Calculations on a two-dimensional crystal of WS2 (two layers, turned 180°, S over S) with SCAN yield a CBM depth below vacuum of 3.95 eV. With LAK, we obtain for TaN (P-62m) a near-Fermi-level density of states (DOS, window half-width ≈ 0.4 eV) of 0.088 states/eV per atom. Calculations on Nb2NO (#166) with WC yield a near-Fermi-level density of states (DOS, window half-width ≈ 0.4 eV) of 0.555 states/eV per atom. Calculations on a two-dimensional crystal of Ti2Te2P (two layers, parallel, Te over Te) with rev-vdW-DF2 yield a work function φ of 5.14 eV. Calculations on LiSbSe2 (Pmmn) with DFT-PBE yield a volume per atom of 23.8 Å^3/atom. Calculations on Ru2ZnGe (P4/mmm) with PET-OMat-S (machine-learned potential) yield a volume per atom of 13.9 Å^3/atom. With PET-OMat-S+D3(BJ) (machine-learned potential), we obtain for Ba3PBi (#194) a c11 of 39.61 GPa, a c12 of 14.20 GPa, a c13 of 11.00 GPa, a c33 of 30.70 GPa, a c44 of -3.34 GPa and a Γ-point frequency of the computational cell's topmost phonon branch of 272.4 cm-1. With SevenNet-0 (machine-learned potential), we obtain for CrN (#194) a volume per atom of 8.1 Å^3/atom. In the lab, CrN (Fm-3m) shows a volume of 8.92 Å³/atom (diffraction).